Within DFT (PBEsol), monoclinic CdMgS3Zn (space group Cc) is found to have a mean electron effective mass of 0.19 electron masses. Within AM05, monoclinic As2Ba (space group P2_1/m) is found to have a density of states within about 0.2 eV of the Fermi level of 0.174 states/eV per atom. Within r²SCAN+D4, orthorhombic Cl4K3Na (space group Cmmm) is found to have a mean electron effective mass of 0.44 electron masses. trigonal CdCl6CsTl (space group P312) was studied in DSH, where its computed band gap equals 5.82 eV. tetragonal HfIn2Tl (space group I-4m2) was studied in HSE06 hybrid DFT, where its bulk modulus equals 79 GPa. Within r2SCAN meta-GGA, Ba2Ag2IBr5 (space group Cm) is found to have a mean electron effective mass of 0.35 electron masses. trigonal HfMoN6Zr4 (space group P3m1) was studied in DFT-LDA, where its formation energy equals -1.85 eV per atom. orthorhombic Hf2N (dihafnium nitride) (space group Pnnm) was studied in r2SCAN meta-GGA, where its density equals 13.41 g/cm³, its mean distance to the nearest neighbour equals 2.234 Å, its lattice constant a equals 5.187 Å, its lattice constant b equals 5.483 Å, its lattice constant c equals 3.231 Å and its shortest distance from Hf to another atom equals 2.234 Å. Within r2SCAN meta-GGA, rhombohedral InPSSn (space group R3m) is found to have a density of 4.714 g/cm³, a mean distance to the nearest neighbour of 2.609 Å, a lattice constant a of 4.594 Å, a lattice constant c of 17.14 Å and a mean distance from the P site to its 4 nearest neighbours of 2.680 Å. orthorhombic Ge2MgS2Se (space group Immm) was studied in PET-OMat-S (machine-learned potential), where its lowest optical phonon at the zone centre (negative if imaginary) equals -126.2 cm⁻¹. Within PBEsol+D3(BJ), β-gallium selenide (space group P6_3/mmc) (remark: without LO-TO splitting) is found to have a highest zone-center phonon frequency of 314 cm⁻¹. In the lab, it shows a highest zone-centre phonon of 306.4 cm⁻¹ (hexagonal layered (beta), single crystal, Raman scattering). Within rVV10, orthorhombic BrCl (bromine monochloride) (space group Cmcm) (+1% (100) biaxial strain, out-of-plane dimension fixed) (remark: doubtful: it relaxed to a cell whose proportions differ from the given one's by over 8%) is found to have a computed band gap of 1.48 eV. rhombohedral Ge5Si3Sn2 (space group R3m) (strained +0.75% in shear between [0001] and [1-100]) was studied in PET-OMAD-S (machine-learned potential), where its energy relative to the unstrained cell equals 0.124 meV/atom and its shear stress equals 0.204 GPa. VRh3 (space group Pm-3m) (-0.75% uniaxial strain along [111]) was studied in OFR2, where its volume equals 13.3 Å³ per atom. Measurements on unstrained VRh3 (Pm-3m) find a volume of 13.66 Å³/atom (diffraction). Within PET-MAD-S 1.6 (machine-learned potential), MgLa4Al (space group P4/mmm) (remark: doubtful: it relaxed to a cell whose proportions differ from the given one's by over 8%; without LO-TO splitting) is found to have a highest zone-center phonon frequency of 207 cm⁻¹. trigonal Al5GaN5Sb (space group P3m1) was studied in PET-OMat-S (machine-learned potential), where its formation energy equals -0.98 eV per atom. Within DFT (PBEsol), PtNiAgAl3 (space group P4mm) is found to have a bulk modulus of 151 GPa. Within HSE06+BSE, rhombohedral FH4Na5 (space group R-3m) is found to have a binding energy of the lowest direct exciton of 0.958 eV, an energy of the lowest bright exciton of 4.771 eV and a refractive index at 589 nm with excitons of 1.874. tetragonal AlN2Sc (space group P4/mmm) (under 8 GPa) was studied in r2SCAN meta-GGA, where its change in volume equals -3.178 %. orthorhombic Fe2Ge3Mn4Si3 (space group Imm2) was studied in SevenNet-0 (machine-learned potential), where its formation energy equals -0.23 eV per atom. SrZnPd2Ga (space group I-4m2) was studied in r2SCAN meta-GGA, where its density of states within about 0.2 eV of the Fermi level equals 0.394 states/eV per atom, its Drude plasma energy (mean over directions) equals 5.522 eV, its Drude plasma energy (in the basal plane) equals 6.086 eV, its resistivity times mean free path, ρλ (mean over directions) equals 13.21 10⁻¹⁶ Ω m² and its resistivity times mean free path, ρλ (in the basal plane) equals 11.22 10⁻¹⁶ Ω m². monoclinic Al4GaInPd4 (space group C2/m) ([001] axis strained by -3%, remaining dimensions unchanged) was studied in optB86b-vdW, where its density of states within about 0.2 eV of the Fermi level equals 0.253 states/eV per atom. Within r²SCAN+D3(BJ), tetragonal Ag3InMg4 (space group P4/mmm) is found to have a volume of 18.5 Å³ per atom. Within DFT (PBEsol), trigonal CdHgTe4Zn2 (space group P3m1) (remark: doubtful: the gap is so narrow that the bands may be inverted) is found to have a hole mass (harmonic mean over directions) of 0.089 m_e. Within r2SCAN meta-GGA, tetragonal In2Ni3W (space group P4/mmm) is found to have a volume of 14.3 Å³ per atom. Within HISS, orthorhombic BaO6Pb2Sr (space group Imm2) is found to have a computed smallest direct gap of 1.230 eV. tetragonal Ag2CdSiTe4 (space group I-42m) was studied in PET-OMAD-S (machine-learned potential), where its elastic constant C44 equals 19.30 GPa, its Poisson's ratio (Hill average) equals 0.348, its longitudinal speed of sound in a polycrystal equals 3.342 km/s, its transverse speed of sound in a polycrystal equals 1.611 km/s and its elastic Debye temperature equals 172.2 K. Within DFT-LDA, tetragonal LiNSeSr2 (space group P4/mmm) is found to have a volume of 20.5 Å³ per atom. Within r2SCAN meta-GGA, rhombohedral GaLaNiPt (space group R3m) is found to have a volume of 19.7 Å³ per atom. monoclinic CdHgS2Sn2 (space group Pm) was studied in HSE06 hybrid DFT, where its computed band gap equals 0.00 eV. Within LAK, tetragonal Fe3NiZr8 (space group P422) (remark: doubtful: it includes the strain energy of another functional's geometry) is found to have an energy of mixing from Zr2Ni and Zr2Fe in the I4/mcm structure of -5.077 meV/atom. Within r²SCAN+D3(BJ)-ATM, cubic O4VZn2 (space group Fd-3m) is found to have a net magnetic moment of 0.14 μB per atom.